Calculated properties

HfSnS4, two-dimensional crystal by PBEsol+SOC => CBM depth below vacuum 6.25 eV
Ba4Co2O7 (Cmce) by PBE+U => cell volume per atom 16.7 A^3/atom
TiVO4 (Pnc2), -2.4% isotropic strain within the (100) plane by DFT (PBEsol) => DOS near EF (about ±0.4 eV) 0.425 states/eV per atom, spin polarization around the Fermi energy 90.59 %, largest local magnetic moment (spin contribution) 0.933 μ_B, strain energy Es 14.85 meV/atom, mean in-plane normal stress in the tension-positive convention -10.01 GPa
tantalum iridium tetratelluride, two-dimensional crystal by DFT (PBE) => E_vac − EF 4.46 eV
ordered Mo0.5W0.5Se2 (P-3m1) by GFN1-xTB (tight binding) => electron band mass 1.11 m0
MnNbSe4 (P-6m2) by rev-vdW-DF2 => cell volume per atom 20.3 A^3/atom
ordered Sn0.5Ge0.5O2 (I-4m2) by rigid-ion Morse (force field) => elastic stiffness c44 74.14 GPa, νH 0.315, longitudinal sound velocity vl (polycrystalline) 7.183 km s⁻¹, aggregate shear-wave velocity VS 3.733 km s⁻¹, Debye temperature (elastic) 548.0 K
ordered NbS0.75Se1.25 (P3m1), +3% biaxial strain in (0001), no Poisson relaxation by GFN1-xTB (tight binding) (remark: doubtful: the average over energy may be far from the value at the Fermi level itself, and can even change the other way) => DOS near EF (about ±0.4 eV) 1.065 states/eV per atom
MgZnO2 (P-4m2), +1% biaxial strain in the (001) plane by hybrid DFT (HSE06) => calculated E_gap 3.41 eV [measured: MgZnO2 (alloy, P63mc): band gap 4.5 eV (film)]
Y2LuScO6 (P3m1), P3m1 order with 30% unlike pairs by DFT (PBE) => cell volume per atom 12.9 A^3/atom
tausonite (strontium titanium trioxide), +2% isotropic strain within the (001) plane by DFT (PBE) => cell volume per atom 12.6 A^3/atom [measured: unstrained SrTiO3 (Pm-3m): volume 11.91 Å³/atom (diffraction)]
VNbO4 (Cmmm), +3.6% isotropic strain within the (001) plane by DFT (PBEsol) => magnetic moment 0.28 μ_B/atom
KGaSSe, sheet by HSEsol => calculated E_gap 0.00 eV
CuInW2O8 (C2/c) by DFT (PBEsol) => calculated E_gap 0.70 eV
soda niter (NaNO3), +1.5% isotropic strain within the (11-20) plane by DFT (PBE) => strain energy Es 0.415 meV/atom, mean in-plane normal stress in the tension-positive convention 0.664 GPa
ordered W0.75Mo0.25S1.75Se0.25 (P3m1) by PBE+D3(BJ) => cell volume per atom 17.7 A^3/atom
MoAl12 (Im-3), +2.25% shear strain between [110] and [001] by DFT (PBE) => DOS near EF (about ±0.4 eV) 0.318 states/eV per atom
zirconium(IV) silicate (C222_1) by DFT (PBE) => cell volume per atom 21.5 A^3/atom [measured: ZrSiO4 (I41/amd): volume 10.90 Å³/atom (diffraction)]
PtPdF8 (C2), +0.5% [100] uniaxial strain by DFT (PBE) => strain energy Es -0.013 meV/atom, axial stress under uniaxial loading (tensile positive) 0.151 GPa
La4Se3S2O2 (Amm2), at 1 GPa by AM05 => cell volume per atom 24.1 A^3/atom
ilmenite-type MgSnO3 (R-3) by DFT (PBE) => density ρ 5.417 g/cm^3, average nearest-neighbor distance 2.063 angstrom, lattice parameter a 5.329 angstrom, unit-cell parameter c 14.28 angstrom, avg. NN distance at the Mg site (6 neighbors) 2.152 angstrom [measured: a = 5.25, c = 14.09 Å (ilmenite, X-ray diffraction)]
ordered In0.5Ga0.5As0.5Sb0.5 (Pm), -4.5% isotropic strain within the (010) plane by DFT (PBEsol) => cell volume per atom 26.9 A^3/atom
hcp columbium by ADP (force field) (remark: doubtful: it relaxed to a cell whose proportions differ from the given one's by over 8%) => lowest q = 0 optical phonon frequency ν_opt (minus sign if imaginary) 16.50 cm^-1
IrAuCd4Al2 (R3m) by SevenNet-l3i5 (machine-learned potential) => cell volume per atom 20.5 A^3/atom
In6AlP3Sb4 (R3m), at 0.5 GPa by PET-OMat-S (machine-learned potential) => lowest q = 0 optical phonon frequency ν_opt (minus sign if imaginary) 21.28 cm^-1
ordered TiSeS0.5Te0.5 (P3m1) by DFT (LDA) => calculated E_gap 0.00 eV
Ba2OI2 (Ibam) by vdW-DF-cx => cell volume per atom 35.0 A^3/atom
manganous sulfide (Fm-3m) by DFT (PBEsol) (remark: not the ground state; without LO-TO splitting) => highest-frequency Γ mode without LO–TO splitting 259 cm^-1 [measured: highest zone-centre phonon 185 cm⁻¹ (rock salt, infrared reflectance)]
body-centered cubic arsenic, at 0.5 GPa by WC => B0 98 GPa [measured: As (R-3m) at ambient pressure: bulk modulus 41.2 GPa (single crystal, single-crystal X-ray diffraction in helium at room temperature)]
NbSi4C5 (I-4m2) by DFT (r2SCAN) => cell volume per atom 11.1 A^3/atom
ZrSi3C2Ge2 (P3m1) by MACE-MPA-0 (machine-learned potential) (remark: doubtful: it relaxed to a cell whose proportions differ from the given one's by over 8%) => formation energy from the elements 0.07 eV per atom
Ba2SnZrO6 (P4/mmm) by rigid-ion Morse (force field) => lowest q = 0 optical phonon frequency ν_opt (minus sign if imaginary) 96.55 cm^-1